DFT results

Cs8Pb7SnO12 in P1 | HSE | computed band gap 2.95 eV
YMoB4 in Pbam | HSE | computed band gap 0.52 eV; vs expt.: band gap 0.28 eV (resistivity vs temperature)
Na2Y14IrO14I14Br5 in P-1 | HSE | computed band gap 2.36 eV
ordered Mg0.5Zn0.5SnAs2 in I-4 | HSE | computed band gap 0.98 eV
Ag6AuSc5(SeO4)12 in C2/m | HSEsol | computed band gap 2.14 eV
geikielite (MgTiO3) in R-3 | DD-r2SCANH | computed band gap 6.18 eV; vs expt.: band gap 3.7 eV (298 K)
SrSn3O7 in P-1 | HSE | computed band gap 2.38 eV
wurtzite beryllium telluride in P6_3mc | HSE06+D3 | computed band gap 2.75 eV; vs expt.: BeTe (zinc blende, F-43m): band gap 2.8 eV (300 K, indirect, optical reflection)
BaAg16In16Se16S15 in P2 | HSEsol | computed band gap 0.16 eV
Ba2H2Te in I4/mmm | HSE | computed band gap 2.46 eV
Mg7Ge9O24 in P2 | an optimally tuned hybrid with spin-orbit coupling | computed band gap 4.11 eV
ZrVGe in P4/nmm | HSE | computed band gap 0.00 eV
Sr3TeS2 in Immm | r2SCAN+rVV10 | computed band gap 2.18 eV
Na3Li(C2O4)2 in P-1 | HSE | computed band gap 4.86 eV
K2V3O8 in P4bm | r2SCAN+U | computed band gap 1.68 eV; vs expt.: optical gap 0.5 eV (in the basal plane, ab-plane reflectance with Kramers-Kronig analysis)
ordered Ge0.5Si0.5Se2 in I-4 | HSE | computed band gap 3.03 eV
ordered Mg0.25Zn0.75Te in I-42m | DD-RSH-CAM with spin-orbit coupling | computed band gap 2.61 eV; vs expt.: Mg0.25Zn0.75Te (alloy, F-43m): band gap 2.4 eV (UV-vis-NIR transmittance)
WAlGe in P3_212 | r²SCAN | computed band gap 0.00 eV
hexagonal Mn5Si3 in P6_3/mcm | r²SCAN | computed band gap 0.00 eV; vs expt.: band gap 0 eV (metallic, no gap)
MnPtAl in P6_3/mmc | r²SCAN | computed band gap 0.00 eV
Y3W2SbO12 in P2 | r²SCAN | computed band gap 2.11 eV
BaHfSe3 in Pnma | HSE | computed band gap 1.07 eV
Ti3Al2N2 in R-3m | HSE | computed band gap 0.00 eV
(NH4)8MnO4(IO4)7 in P-4, start: r²SCAN | GW (G₀W₀@r2SCAN) | computed band gap 5.48 eV
ordered SrTe0.5S0.5 in R-3m | r2SCAN+rVV10 | computed band gap 1.98 eV
RuP4O11 in P-1 | r2SCAN+rVV10 | computed band gap 1.98 eV
MoTe2O7 in P2_1/c | HSE | computed band gap 4.03 eV
La2AlIrO6 in P2_1/c | GGA-PBEsol | computed band gap 1.94 eV
Li4Sr2SbTe2Br in P3m1 | HSE | computed band gap 1.04 eV
CsBa4Ge5 in Cmcm | r2SCAN+rVV10 | computed band gap 0.00 eV
Sr2HfO4 in Pbca | r²SCAN | computed band gap 4.63 eV
anilite Cu7S4 | HSE | computed band gap 0.00 eV; vs expt.: Cu1.75S (alloy, orthorhombic anilite, Pnma): optical gap 2.02 eV (direct-gap extrapolation, thermally evaporated film, Tauc plot)